formula, space group, lab value, theory, remark, enthalpy of formation [eV per atom]
BaSrSeTe, R3m, -, PBEsol, -, -1.89
antifluorite dilithium sulfide, Fm-3m, "formation enthalpy = -441.4 kJ/mol, or -1.525 eV/atom (298 K)", PBEsol, -, -1.36
Pd7AuAl8, Cm, -, PBEsol, -, -0.70
Nb12Al5SiC6, P-62m, -, WC, doubtful: it includes the strain energy of another functional's geometry, -0.59
FrCdP, P4/nmm, -, HSE06, -, -0.35
In4GaAs2Sb3, Imm2, -, PBEsol, -, -0.10
La2STe2, Cmc21, -, vdW-DF3-opt1, doubtful: it includes the strain energy of another functional's geometry, -1.84
Ba2LuScAu2Te6, C2/m, -, optPBE-vdW, -, -1.19